First-principles data

According to RPBE+D3, the (11-20) face of InGaNAs [P3m1, trigonal] (thickness t = 3.7 Å) (remark: doubtful: it includes the strain energy of another functional's geometry) has a surface energy γ of 0.20 J m-2.
According to DFT-PBE, ZnSnO3 [C2/m, monoclinic] has an arithmetic mean of the Voigt and Reuss shear moduli of 33.20 GPa, an E_VRH of 86.51 GPa, a νH of 0.303, a vL (polycrystal) of 4.649 km s⁻¹ and a transverse wave speed cT in a polycrystalline solid of 2.473 km s⁻¹.
At the DFT-PBEsol level, a (001)-oriented film of NbC (t ≈ 11 Å, outermost Nb atoms replaced with Hf) shows a DOS within ~0.2 eV of EF of 0.308 states/eV per atom.
According to r²SCAN+D3(BJ)-ATM, MgZnAl4O8 [F-43m, cubic] has a transverse wave speed cT in a polycrystalline solid of 5.144 km s⁻¹ and a θD from the mean sound velocity of 809.2 K.
At the PBEsol+D3 level, a neutral native C interstitial (C_i) in SnSi5C6 [C2, monoclinic] (supercell of 36 atoms) shows a total spin magnetic moment of the cell of 1.998 μ_B and a maximum local spin moment of 0.245 μ_B.
According to PBE0@PBE, the (010) face of Ta2O5 [Pmmn, orthorhombic] (thickness t = 19.7 Å) has a calculated minimum vertical band gap of 4.554 eV. When bulk Ta2O5 (Amm2) is measured, the band gap is 4.0 eV (powder, diffuse reflectance).
According to DFT (LDA), the (001) face of Ge (hydrogen-terminated film, 7.1 Å thick) has a surface energy referenced to the bulk and molecular H2 of 0.264 J m-2.
At the DFT-PBEsol level, Ba3AlAs3 [Cmce, orthorhombic] shows an a of 19.72 Å, a b of 6.815 Å and a c-axis lattice parameter of 13.21 Å. Experiment gives it a = 19.854 Å (single crystal, 200 K, single-crystal X-ray diffraction, on the paper's own axes).
At the DFT-PBEsol level, a neutral Zr vacancy (V_Zr) in ZrSi2 [Cmcm, orthorhombic] (supercell of 54 atoms) shows a DOS within ~0.4 eV of EF of 0.224 states/eV per atom.
According to DFT-PBE, the (110) surface of Ru2IrNi2Al5 [P4mm] (6.3 Å film) has a DOS within ~0.2 eV of EF of 0.604 states/eV per atom.
According to MACE-MPA-0+D3(BJ) (machine-learned potential), Al4As3PO16 [I-4] has a formation energy per atom of -2.31 eV/atom.
At the DFT (r2SCAN) level, Sr-site Ba (Ba_Sr) in SrPb3S2Se2 [R-3m, rhombohedral] (1 in every 4 substituted) (remark: doubtful: it includes the strain energy of another functional's geometry) shows a substitution energy of 0.26 eV.
According to r²SCAN+rVV10, In-site Si (Si_In) (site 3 of 3) in ordered In0.75Ga0.25Se [P3m1, trigonal] (8.33% Si doping) has a calculated maximum gap around the Fermi energy of 0.633 eV and a calculated ε(lowest unoccupied) − ε(highest occupied) of 0.000 eV.
According to DFT-PBEsol, Lu2Si4TaNbO16 [P-4m2, tetragonal] has a formation energy per atom of -3.09 eV/atom.
According to DFT-PBE, the (010) face of ordered NiGe0.5Si0.5 [P2_1/m, monoclinic] (thickness t = 8.4 Å) has an E_vac − EF of 4.75 eV.
According to DFT-PBEsol, BaCdSbF [P4/nmm, tetragonal] has a cell volume per atom of 24.9 Å3/atom. Experiment gives it a volume of 25.53 Å³/atom (200 K, diffraction).